First-principles data

At the revPBE level, the indium manganese fluoride InMnF₄ [P-43m] shows a total magnetic moment per atom of 0.0 μB/atom. According to PET-OMAD-S+D3(BJ) (machine-learned potential), indium sesquioxide [C2/m] has an atomic volume of 13 Å³ per atom. When In2O3 (R-3c) is measured, the volume is 12.61 Å³/atom (diffraction). At the PBEsol level, LiCdPdSn intermetallic [F-43m] shows an elastic modulus C44 of 56.46 GPa and a Poisson's ratio from the Hill-averaged bulk and shear moduli of 0.348. According to PBE, In₃AsSb₂ [Imm2] (remark: without LO-TO splitting) has a highest Γ-point phonon frequency of 199 cm⁻¹. At the PBEsol level, the indium aluminum phosphide In₅Al₃P₈ [R3m] (R3m ordering, 12% unlike pairs) shows a configurational energy relative to the ordered R3m structure containing 25% unlike pairs of 1.315 meV per atom. At the PBEsol level, LiCu2F5 [Cmcm] (+2.4% uniaxial strain along [001]) shows an average DOS within approximately ±0.4 eV of the Fermi level of 0.400 states/eV per atom, a near-EF spin polarization of -81.03 %, a largest single-site spin moment (m_max) of 0.718 μB, an energy relative to the unstrained structure of 1.802 meV per atom and a σ (uniaxial, tension positive) of 1.977 GPa. At the PET-OMAD-S (machine-learned potential) level, the scandium aluminum nitride ScAlN₂ [P4/mmm] shows a bulk modulus B0 of 207 GPa. According to SevenNet-l3i5 (machine-learned potential), lead zirconium oxide [Amm2] has an atomic volume of 15 Å³ per atom. Measurements on it find a volume of 14.36 Å³/atom (diffraction). According to rigid-ion Morse (force field), rock-salt MnO [Fm-3m] (remark: not the ground state; without LO-TO splitting) has a highest Γ-point phonon frequency of 305 cm⁻¹. Experiment gives it a highest zone-centre phonon of 293.6 cm⁻¹ (rhombohedrally distorted rock salt, type-II antiferromagnetic, single crystal, 4.3 K, inelastic neutron scattering). At the PW91 level, Nb₄C₂PS [P-6m2] (+1.2% biaxial strain parallel to (0001)) shows a computed electronic band gap of 0.0 eV. At the PBEsol level, CuInSSe [Pmm2] shows a G_Hill of 23.92 GPa, a Young's modulus (Voigt–Reuss–Hill average) of 64.42 GPa, a Poisson's ratio from the Hill-averaged bulk and shear moduli of 0.347, an isotropic aggregate VP of 4.360 km/s, a S-wave velocity of the polycrystalline material of 2.112 km/s and an elastic Debye temperature θD of 250.7 K. According to HSE06, the yttrium scandium aluminum nitride YScAl₂N₄ [Pmm2] (-3% [100] uniaxial strain) has a computed electronic band gap of 1.7 eV. At the PBE level, CaY6Li [P-6m2] shows an average DOS within approximately ±0.2 eV of the Fermi level of 2.048 states/eV per atom. At the SCAN level, thortveitite-type YDS (remark: doubtful) shows a mh* (harmonic average over directions) of 2.485 mₑ. According to PBE, BaSrAl7Ge [P4mm] (+1% biaxial strain in the (001) plane) has a strain perpendicular to the (001) plane of -0.708 %. According to PBEsol, InBSb2 [P3m1] (remark: without LO-TO splitting) has a highest Γ-point phonon frequency of 512 cm⁻¹. At the PBEsol level, NBT [R3] (+0.8% [0001] uniaxial strain) shows a static k value of 71. Experimentally, unstrained Bi0.5Na0.5TiO3 (alloy, perovskite, rhombohedral, R3c) has a static permittivity of 705 (ceramic, 298 K, at 100 kHz, 95% dense, LCR meter). According to r2SCAN, zinc-blende tantalum monocarbide has an average DOS within approximately ±0.2 eV of the Fermi level of 0.321 states/eV per atom, an average vF of 7.570 10⁵ m/s, a G_Hill of 90.65 GPa, a Young's modulus (Voigt–Reuss–Hill average) of 241.2 GPa and an energy relative to the rock-salt phase of 486.2 meV per atom. Measurements on TaC (Fm-3m) find a shear modulus of 216 GPa (room-temperature experiment of Brown et al. 1966) and a Young's modulus of 537 GPa (room-temperature experiment of Brown et al. 1966). At the PBE+D3(BJ) level, LiBiGe₂O₆ [P4/mmm] (under 12 GPa pressure) shows a computed smallest direct gap of 2.214 eV. According to MACE-MPA-0 (machine-learned potential), Pt₆AgIn intermetallic [P4/mmm] (-2% biaxial strain parallel to (110)) has an atomic volume of 16 Å³ per atom. At the LAK level, TlGaBi2 [P4/mmm] (-1.6% uniaxial strain along [100]) shows an average DOS within approximately ±0.2 eV of the Fermi level of 0.484 states/eV per atom and a σ (uniaxial, tension positive) of -0.442 GPa. At the r2SCAN level, TiIrO4 [Cmmm] (remark: doubtful: it includes the strain energy of another functional's geometry) shows a formation energy per atom of -2.1 eV/atom. At the PBEsol level, MnFe₂Ni₃ intermetallic [P4/mmm] shows a total magnetic moment per atom of 1.1 μB/atom. At the PET-OMat-S (machine-learned potential) level, the rubidium lanthanum sulfide RbLaS₂ [R-3m] (+1% biaxial strain parallel to (0001)) (remark: without LO-TO splitting) shows a highest Γ-point phonon frequency of 230 cm⁻¹.